Simulation summary

When Al1 Se4 Si1 Y2 (P-3m1) is calculated with HSE, the theoretical least direct gap is 1.67 eV, the theoretical band gap with spin-orbit coupling is 0.89 eV, the density is 4.00 g/cm³ and the energy above competing phases is 86 meV/atom.
When cadmium iodide (CdI2) (Ibam) is calculated with HSE06+D3, the theoretical least direct gap is 3.43 eV, the density is 5.36 g/cm³ and the energy above competing phases is 55 meV/atom. In the lab, CdI2 (P63mc) shows a smallest direct gap of 3.8 eV (at an unstated temperature, by optical reflectivity, on a single crystal). In the lab, CdI2 (α, hexagonal) shows a density of 5.67 g/cm³ (303 K).
We ran HSE on Ba1 O6 Sb1 Ta1 (P312) and found that its theoretical least direct gap is 4.51 eV and its theoretical band gap with spin-orbit coupling is 4.49 eV.
We ran r²SCAN on lutetium sulfide (Lu2S3) (R-3c) and found that its theoretical least direct gap is 3.17 eV.
We ran HSE06+D3 on Cd1 Ge1 Li2 S2 Se2 (Pmn2_1) and found that its theoretical least direct gap is 3.15 eV, its theoretical band gap with spin-orbit coupling is 3.08 eV, its density is 4.02 g/cm³ and its energy above competing phases is -5 meV/atom.
We ran HSE on vanadium(II) phosphate (V3(PO4)2) (P2_1/c) and found that its theoretical least direct gap is 3.89 eV, its density is 3.76 g/cm³ and its energy above competing phases is 30 meV/atom.
When Sr3Ca3CuNi4O15 (R3) is calculated with HSE, the theoretical least direct gap is 2.74 eV.
When Lu3 O7 Ta1 (P2_1/c) is calculated with HSE, the theoretical least direct gap is 5.36 eV.
We ran r²SCAN on Cs4ZrTiAs4 (I222) and found that its theoretical least direct gap is 0.71 eV.
We ran HSE on Cs1 Li1 O1 (Cmce) and found that its theoretical least direct gap is 3.80 eV.
We ran HSE on Ti2Os4AlSb (P4/mmm) and found that its theoretical least direct gap is 0.71 eV and its theoretical band gap with spin-orbit coupling is 0.66 eV.
When Cu6 Hf1 Se4 Te4 W1 (F-43m) is calculated with HSE, the theoretical least direct gap is 1.63 eV and the theoretical band gap with spin-orbit coupling is 1.22 eV.
When Ge2 H4 Mg3 O9 (P31m) is calculated with HSE, the theoretical least direct gap is 4.82 eV and the theoretical band gap with spin-orbit coupling is 4.81 eV.
When Ce1 O8 Th3 (Pmmm) is calculated with HSE, the theoretical least direct gap is 3.46 eV.
When delafossite copper indium oxide (R-3m) is calculated with HSE, the theoretical least direct gap is 2.68 eV and the theoretical band gap with spin-orbit coupling is 1.72 eV.
We ran HSE on MgGa2Te4 (Pc) and found that its theoretical least direct gap is 2.32 eV and its theoretical band gap with spin-orbit coupling is 1.79 eV.